crystal & symmetry & case & method & remark & result & experiment \\
\hline
In3PAsSb & Cm & - & WC & doubtful: it includes the strain energy of another functional's geometry & formation energy from the elements -0.15 eV per atom & - \\
trigonal Cd$_{2}$ZnSeTe$_{2}$ & P3m1 & (11$\bar{2}$0) slab, film thickness 8.8 Å & DFT (r2SCAN) & doubtful: it includes the strain energy of another functional's geometry & surface formation energy 0.28 J/m2 & - \\
rhombohedral Li$_{4}$AgCuSb$_{2}$ & R3m & (11$\bar{2}$0) slab, film thickness 4.6 Å & vdW-DF-C09 & - & CBM depth below vacuum 2.65 eV & - \\
monoclinic In$_{2}$Al$_{3}$As$_{5}$ & C2 & - & DFT (PBE) & - & m$_{e}$* 0.07 m_0 & - \\
beta-TaNO & P2$_{1}$/c & molybdenum dopant on a tantalum site, 1/8 substitution & DFT (PBE) & - & substitutional energy 3.28 eV & - \\
tetragonal NbSiAs & P4/nmm & neutral vacant arsenic site, 24-atom cell, μ$_{i}$ = μ$_{i}$(pure element) & LAK & doubtful: it includes the strain energy of another functional's geometry & E$_{f}$ 2.08 eV & - \\
tetragonal MgTa$_{2}$O$_{6}$ & P4$_{2}$/mnm & (100) slab, film thickness 4.7 Å & DFT (PBEsol) & - & ionization energy 8.07 eV & - \\
orthorhombic HfZrO$_{4}$ & Cmmm & neutral vacant hafnium site, 24-atom cell, μ$_{i}$ = μ$_{i}$(pure element) & DFT (PBE) & doubtful: it includes the strain energy of another functional's geometry & E$_{f}$ 15.35 eV & - \\
tetragonal CdSnHg$_{2}$TeS$_{3}$ & I4/mmm & - & SevenNet-l3i5 (machine-learned potential) & - & volume per atom 24.4 Å3/atom & - \\
L12 Pd$_{3}$Fe & - & - & revPBE & - & net spin moment 1.07 μ_B/atom & saturation moment per atom = 1.09 μB (Cu3Au type, 0 K, ordered state) \\
rhombohedral Al$_{2}$O$_{3}$ & R$\bar{3}$ & (11$\bar{2}$0) slab, film thickness 4.8 Å & GLLB-SC & - & calculated bandgap 7.52 eV & bulk Al2O3 (sapphire, R-3c): band gap = 9.0 eV \\
NiAs-type NiBi & P6$_{3}$/mmc & (11$\bar{2}$0) slab, film thickness 8.2 Å & DFT (r2SCAN) & - & surface formation energy 0.81 J/m2 & - \\
tetragonal CrNbO$_{4}$ & I$\bar{4}$m2 & (100) slab, film thickness 7.7 Å & DFT (PBEsol) & - & average nearest-neighbor distance 1.896 Å; extent of the slab's atomic coordinates along the surface normal 6.318 Å; shortest interatomic distance 1.811 Å & - \\
trigonal LiAg$_{2}$ & P$\bar{3}$m1 & neutral lithium-on-silver antisite, 27-atom host supercell, Li-rich regime & DFT (PBE) & doubtful & E$_{f}$ -0.48 eV & - \\
rhombohedral CdTl$_{4}$As$_{4}$Se & R3m & - & DFT (PBE) & - & volume per atom 31.8 Å3/atom & - \\
orthorhombic HfSnO$_{4}$ & Cmmm & (100) slab, film thickness 6.7 Å & HSE06@PBE & - & ionization energy 8.90 eV & - \\
K2HgO2 & I4/mmm & (100) surface, 7.8 Å film & revPBE+D3(BJ) & - & ionization energy 2.62 eV & - \\
rhombohedral Al$_{6}$C$_{3}$N$_{2}$ & R$\bar{3}$m & neutral vacant nitrogen site, periodic cell with 33 atoms & PBEsol+D3(BJ) & doubtful & total magnetization of the cell 0.000 μB; maximum site-projected spin moment 0.000 μB & - \\
tetragonal Y$_{3}$Al$_{2}$ & P4$_{2}$/mnm & (100) slab, film thickness 4.1 Å & SevenNet-0 (machine-learned potential) & - & surface formation energy 1.00 J/m2 & - \\
half-Heusler ScNiSb & - & neutral scandium-on-nickel antisite, 24-atom cell, μ$_{i}$ = μ$_{i}$(pure element) & DFT (r2SCAN) & - & E$_{f}$ 4.63 eV & - \\
skippenite (Bi$_{2}$Se$_{2}$Te) & - & isolated sheet, 3-layer & PET-MAD-S 1.6+D3(BJ) (machine-learned potential) & - & cleaving energy 0.35 J/m2 & - \\
AlB2-type YB$_{2}$ & P6/mmm & (11$\bar{2}$0) slab, film thickness 8.2 Å & DFT (PBEsol) & - & vacuum work function 3.08 eV & - \\
rhombohedral GeSi$_{4}$ & R$\bar{3}$m & - & GFN1-xTB (tight binding) & - & calculated largest E$_{g}$ near the Fermi energy 0.482 eV; calculated HOMO-LUMO gap 0.482 eV & Si0.8Ge0.2 (alloy, amorphous): optical gap = 1.62 eV (film, hydrogenated (a-Si1-xGex:H), glow discharge) \\
rhombohedral ScInN$_{2}$ & R$\bar{3}$m & neutral vacant scandium site, 28-atom cell, μ$_{i}$ = μ$_{i}$(pure element) & SevenNet-0 (machine-learned potential) & - & E$_{f}$ 5.77 eV & - \\
monoclinic Hf$_{5}$TiMo$_{2}$N$_{4}$ & C2 & - & DFT (r2SCAN) & - & DOS near E$_{F}$ (about ±0.4 eV) 0.533 states/eV per atom; ΔE$_{mix}$ vs. Imm2 Ti$_{3}$MoN$_{2}$ and Imm2 Hf$_{3}$MoN$_{2}$ 17.57 meV/atom & - \\
rhombohedral InTe & R3m & isolated sheet, 1 layer thick & PBE+D3(BJ) & - & average nearest-neighbor distance 2.825 Å; out-of-plane distance between the outermost atoms 5.607 Å; a-axis length 4.311 Å & - \\
orthorhombic SnSiO$_{4}$ & Cmmm & indium dopant on a silicon site, 1/4 substitution & DFT (PBEsol) & doubtful & total magnetization of the cell 0.108 μB; maximum site-projected spin moment 0.013 μB & - \\
orthorhombic NbW$_{2}$ & Fmmm & (010) slab, film thickness 11.4 Å & MACE-MPA-0 (machine-learned potential) & - & surface formation energy 2.99 J/m2 & - \\
trigonal CuGaS$_{2}$ & P3m1 & (11$\bar{2}$0) slab, film thickness 7.5 Å & DFT (PBEsol) & doubtful & average nearest-neighbor distance 2.233 Å; shortest interatomic distance 2.151 Å & - \\
PdTe2 & P-3m1 & - & DFT (PBEsol) & - & volume per atom 23.9 Å3/atom & volume = 23.90 Å³/atom (113 K, diffraction) \\
GaSe & - & sheet & DFT (PBE) & - & ionization energy 5.83 eV & - \\
CoAl3 & R-3m & (11-20) surface, 8.4 Å film & DFT (r2SCAN) & - & DOS near E$_{F}$ (about ±0.2 eV) 0.425 states/eV per atom; near-E$_{F}$ spin polarization -21.48 %; maximum site-projected spin moment 1.510 μB & - \\